First-principles data

According to MACE-MPA-0 (a learned potential that was trained on PBE), at its own relaxed structure and not DFT's, NdB4 in P4/mbm has an atomic volume of 10.8 A^3/atom. In experiments on NdB4 (P4/mbm), the volume is 10.56 Å³/atom (diffraction). At the r2SCANh level, D022 TaAl3 in I4/mmm shows an atomic volume of 15.6 A^3/atom. Measurements on it find a volume of 15.75 Å³/atom (293 K, diffraction). At the vdW-DF3-opt2 level, CGeV2 MAX phase shows an atomic volume of 11.7 A^3/atom. At the HSE06 level, rhombohedral B4C shows an atomic volume of 7.3 A^3/atom. At the r2SCAN+D3 level, NdAlGe in I41md shows an atomic volume of 21.9 A^3/atom. According to MS2, OSeTh in P4/nmm has an atomic volume of 18.8 A^3/atom. Measurements on OSeTh (P4/nmm) find a volume of 18.88 Å³/atom (100 K, diffraction). According to revPBE+D3, AsNb2Rb3Se11 in Cc has an atomic volume of 27.9 A^3/atom. Measurements on AsNb2Rb3Se11 (Cc) find a volume of 29.12 Å³/atom (diffraction). At the r²SCAN level, I5Nb in P-1 shows an atomic volume of 41.9 A^3/atom. Measurements on it find a volume of 37.95 Å³/atom (diffraction). At the r²SCAN level, B19 TiPd in Pmma shows an atomic volume of 15.5 A^3/atom. Experiment gives TiPd (Pm-3m) a volume of 16.08 Å³/atom (diffraction). According to r2SCAN-L, chlorargyrite (AgCl) has an atomic volume of 21.6 A^3/atom. Experimentally, it has a volume of 21.33 Å³/atom (diffraction). According to HSE06, MoSi2-type Al2Os has an atomic volume of 13.7 A^3/atom. At the PBE+D3 level, Na2MoO4 in Fd-3m shows an atomic volume of 13.4 A^3/atom. In experiments on it, the volume is 13.50 Å³/atom (298 K, diffraction).